Comparing methods with experiment: volume

cubic ZrOS. Calculations give 15.62 Å³/atom with r²SCAN, 15.79 Å³/atom with PBE, 15.27 Å³/atom with PBEsol, 15.44 Å³/atom with HSE06 and 14.93 Å³/atom with LDA. In the lab it is 15.40 Å³/atom (diffraction).

Cs2NbF6 (P-3m1). Calculations give 18.85 Å³/atom with PBEsol, 18.97 Å³/atom with PET-MAD-S 1.6 (machine-learned potential) and 19.27 Å³/atom with r²SCAN. In the lab it is 19.50 Å³/atom (293 K, diffraction).

Pd(NH3)4Cl2·4NH3 (P21/c). Calculations give 9.18 Å³/atom with r2SCAN+rVV10. In the lab it is 9.56 Å³/atom (123 K, diffraction).

Ru2Zn3Sn2 (Pnma). Calculations give 16.7 Å³/atom with r²SCAN and 16.5 Å³/atom with r2SCAN+rVV10. Experiment gives 16.77 Å³/atom (293 K, diffraction).

Ce(IO3)2F2 (Pna21). Calculations give 15.21 Å³/atom with r²SCAN. Measurements give 14.69 Å³/atom (100 K, diffraction).

K2PO3F (Pnma). Calculations give 16.08 Å³/atom with r²SCAN, 17.22 Å³/atom with SevenNet-0 (machine-learned potential), 16.21 Å³/atom with PBEsol and 17.23 Å³/atom with PET-OMat-S (machine-learned potential). Measurements give 16.29 Å³/atom (diffraction).

Na2ZnSi2O6 (Fdd2). Calculations give 12.78 Å³/atom with r²SCAN, 12.87 Å³/atom with PET-OMat-S+D3(BJ) (machine-learned potential), 13.4 Å³/atom with PBE, 12.89 Å³/atom with the RPA on the volume (on PBEsol's orbitals) and 13.01 Å³/atom with HSE06. Experiment gives 12.87 Å³/atom (diffraction).

kremersite ((NH4)2FeCl5·H2O). Calculations give 11.95 Å³/atom with r2SCAN+U+rVV10. Experiment gives 12.57 Å³/atom (diffraction).

Ag2SiO3 (P212121). Calculations give 13.63 Å³/atom with MACE-MPA-0+D3(BJ) (machine-learned potential), 13.17 Å³/atom with PBEsol, 13.4 Å³/atom with the RPA on the volume (on r2SCAN's orbitals), 13.43 Å³/atom with r²SCAN and 13.69 Å³/atom with HSE06. Measurements give 13.35 Å³/atom (diffraction).

Ag2VO3F (P21/c). Calculations give 13 Å³/atom with r²SCAN. In the lab it is 13.13 Å³/atom (153 K, diffraction).

SrCr2O7 (P42/nmc). Calculations give 14.92 Å³/atom with r²SCAN and 14.93 Å³/atom with r2SCAN+U. In the lab it is 14.85 Å³/atom (diffraction).

LiFe6Ge4 (R-3m). Calculations give 12.36 Å³/atom with PBEsol, 12.98 Å³/atom with MACE-MPA-0 (machine-learned potential), 12.95 Å³/atom with PBE, 13.14 Å³/atom with r²SCAN and 12.93 Å³/atom with PET-OMat-S (machine-learned potential). Experiment gives 13.13 Å³/atom (diffraction).

C5H5Br5 (P21/c). Calculations give 16.03 Å³/atom with r2SCAN+rVV10, 16.01 Å³/atom with rVV10, 16.33 Å³/atom with r2SCAN+D3(BJ) and 14.93 Å³/atom with PET-OMAD-S+D3(BJ) (machine-learned potential). Experiment gives 16.50 Å³/atom (150 K, diffraction).

C3H5CdCl3N2 (C2/c). Calculations give 13.7 Å³/atom with r2SCAN+rVV10. Experiment gives 14.01 Å³/atom (173 K, diffraction).

AgPb4O4Cl (P4/n). Calculations give 23.92 Å³/atom with PBE, 21.45 Å³/atom with rev-vdW-DF2 and 20.79 Å³/atom with r2SCAN+rVV10. Measurements give 21.02 Å³/atom (diffraction).

Co3(N2H4)2(N3)6 (P21/c). Calculations give 10.78 Å³/atom with r²SCAN. Experiment gives 11.05 Å³/atom (293 K, diffraction).